First-principles data

Q: What does r²SCAN give for Ir₂TiHfSi₄ (space group Pm) (at 4.5 gigapascals)?
A: The longest distance from Hf to its first shell of neighbours is 2.981 Å and the change in volume is -2.448 %.

Task: estimate the PBEsol result for sylvanite AgAuTe₄ (under uniaxial strain of +1.5% in the [010] direction).
Answer: volume 27 Å³ per atom
Measurements on unstrained AgAuTe4 (P2/c) find a volume of 27.76 Å³/atom (diffraction).

Task: estimate the rSCAN result for D022 NbAl3 (space group I4/mmm).
Answer: density of states within about 0.2 eV of the Fermi level 0.114 states/eV per atom

Task: estimate the r²SCAN result for H₂CdGeO₄ (space group Pm) (biaxially strained by -3% in the (001) plane, cell otherwise fixed).
Answer: calculated band gap 2.4 eV

Task: estimate the PBE result for ordered Mg₀.₅Cd₀.₅S (space group P3m1).
Answer: volume 25 Å³ per atom

Task: estimate the rSCAN result for PtPdGe₂ (space group Pmn2₁) (remark: doubtful: it includes the strain energy of another functional's geometry).
Answer: formation energy -0.4 eV per atom

Task: estimate the MACE-MPA-0 (machine-learned potential) result for CoCdO₂ (space group R3m) (remark: not the ground state).
Answer: bulk modulus 116 GPa

Task: estimate the r²SCAN result for NiCo₂RuSi₈ (space group Pmmm) (ε_biax = +0.75% in the (001) plane).
Answer: volume 13 Å³ per atom

Task: estimate the PBE+D3(BJ) result for ordered W₀.₅Mo₀.₅S₂ (space group P6̄m2) (ε_biax = +1.5% in the (0001) plane).
Answer: lowest optical phonon at the zone centre (negative if imaginary) 31.50 cm⁻¹ and mean electronic relative permittivity 12.40

Task: estimate the PET-OMat-S (machine-learned potential) result for TaTi₂C₂N (space group I4mm).
Answer: formation energy -1.1 eV per atom

Q: What does PBEsol give for SnSi2CGe2 (space group P3m1) (-1% uniaxial strain along [0001]) (remark: doubtful)?
A: The density of states within about 0.4 eV of the Fermi level is 0.139 states/eV per atom.

Q: What does rSCAN give for AlInO₃ (space group R3m)?
A: The electron effective mass is 0.32 electron masses.

Q: What does PBE+D3(BJ) give for SnCdO₂ (space group P4mm) (at 1.5 gigapascals)?
A: The density is 6.711 g/cm³, the mean distance to the nearest neighbour is 2.213 Å and the change in volume is -4.722 %.

Q: What does HSE06 give for Al₆N₅As (space group Cm)?
A: The calculated band gap is 0.7 eV.

Q: What does PBE+U give for FeMo₂V₆O₁₈ (space group C2)?
A: The volume is 14 Å³ per atom.

Task: estimate the rev-vdW-DF2 result for MoTiSTe₃ (space group P3m1) (at the lattice parameters of WMoSTe₃).
Answer: mean distance to the nearest neighbour 2.625 Å and mean distance from the Ti site to its 6 nearest neighbours 2.600 Å

Q: What does PBEsol give for Ga₆N₅P (space group P3m1)?
A: The formation energy is -0.4 eV per atom.

Task: estimate the r²SCAN result for Ge₂ZrHfO₆ (space group P4/mmm).
Answer: calculated band gap 1.7 eV

Task: estimate the PBEsol result for ZnCdMg₂O₄ (space group P4/mmm).
Answer: lattice constant a 4.402 Å, lattice constant c 4.402 Å, density 5.654 g/cm³, mean distance to the nearest neighbour 2.201 Å, shortest distance from Mg to its first shell of neighbours 2.201 Å and longest distance from Mg to its first shell of neighbours 2.201 Å

Task: estimate the PBE result for Ca2OsH6 (space group Fm-3m) (-1% biaxial strain in the (110) plane).
Answer: energy relative to the unstrained cell 0.890 meV/atom and mean in-plane stress, positive in tension -1.362 GPa

Task: estimate the PET-OMat-S (machine-learned potential) result for Al₃Co (space group P4/mmm) (ε_biax = +0.8% in the (001) plane).
Answer: lowest optical phonon at the zone centre (negative if imaginary) 60.93 cm⁻¹

Q: What does PBE give for ZnHgCdS₃ (space group P3m1)?
A: The elastic constant C13 is 38.85 GPa, the elastic constant C33 is 104.0 GPa, the elastic constant C44 is 17.23 GPa, the Poisson's ratio (Hill average) is 0.344, the longitudinal speed of sound in a polycrystal is 3.898 km/s and the transverse speed of sound in a polycrystal is 1.900 km/s.

Task: estimate the LDA result for WHfN₂ (space group P3̄m1).
Answer: density of states within about 0.2 eV of the Fermi level 0.225 states/eV per atom and mean Fermi velocity 4.092 10⁵ m/s

Q: What does PET-OMAD-S (machine-learned potential) give for Ta₂ZrC₃ (space group P3̄m1) (under uniaxial strain of +0.8% in the [0001] direction)?
A: The lowest optical phonon at the zone centre (negative if imaginary) is 107.1 cm⁻¹.